Calculated properties

Formula  Symmetry  System  experiment  Functional  V/N [A^3/atom]
ZrNbS4  #10  -  -  r²SCAN+D3(BJ)  21
L12 TiPt3  Pm-3m  +1% uniaxial strain along [001]  unstrained TiPt3 (Pm-3m): volume 14.80 Å³/atom (diffraction)  HSE  15
Al2Ga2P3As  #156  -  -  PET-OMat-S (machine-learned potential)  22
Y2Ta2Rh3  #166  -  -  BEEF-vdW  21
CuAlSiTe4  #82  -3% biaxial strain in the (001) plane  -  HSE  29
Ti2PSb  P63/mmc  +2% uniaxial strain along [11-20]  -  r²SCAN  18
Pt4Ag2Se3S3  #156  -  -  GGA-PBEsol  19
TiMo4Ge3  #139  -  -  HSE  15
Pb4Sn3S7  #44  -  -  HSE12  26
Sn4Pb2STe5  P3m1  +1.5% uniaxial strain along [11-20]  -  MACE-MPA-0 (machine-learned potential)  33
HgInTeI  #156  +0.8% biaxial strain in the (0001) plane  -  optB88-vdW  38
CoCl3  P-31m  -  -  r²SCAN+rVV10  20
Ag3CuSe2  #155  -  -  HSE  22
C4H6N4O4  R-3  at 2 GPa  C4H6N4O4 (R-3) at ambient pressure: volume 9.41 Å³/atom (293 K, diffraction)  r²SCAN+D4  8
CF4  #36  -  CF4 (C2/c): volume 13.32 Å³/atom (diffraction)  SevenNet-0+D3(BJ) (machine-learned potential)  14
Mg2Zn5S7  #160  -  -  r²SCAN  20
Ba2ZnF6  #139  -  -  r²SCAN  15
Mg3PdAu5Zn3  #44  +1% uniaxial strain along [100]  -  CHGNet 0.3.0 (machine-learned potential)  17
C18H16N2O4  P-1  -3% biaxial strain in the (100) plane  unstrained C18H16N2O4 (P-1): volume 9.92 Å³/atom (293 K, diffraction)  rVV10  9
Ag8Ga  #139  -  -  HSE  18
La2Cu2Au3  #12  -  -  MACE-MPA-0 (machine-learned potential)  21
TaW4Ru4  #139  -  -  HSE  15
LaLuO3  P3m1  +1.5% uniaxial strain along [11-20]  -  GGA-PBEsol  14
Mg2TiO4  #74  -  -  MACE-MPA-0 (machine-learned potential)  11
BaCu2P2  #139  +1.2% biaxial strain in the (100) plane  -  r²SCAN  20
FeCo2Ga3  #123  +3% biaxial strain in the (001) plane  -  GGA-PBEsol  12
Fe3Ru5  #10  -  -  r²SCAN  13
In7P3As3Sb  #44  -  -  r²SCAN  28
MgAl10O16  #160  -  -  rigid-ion Morse (force field)  9
Mn5Ru  #38  -  -  r²SCAN+rVV10  11
MgCd2Ni2O5  #8  -  -  HSE  13
TaPt3  #59  -  volume 15.39 Å³/atom (diffraction)  PET-OMat-S (machine-learned potential)  16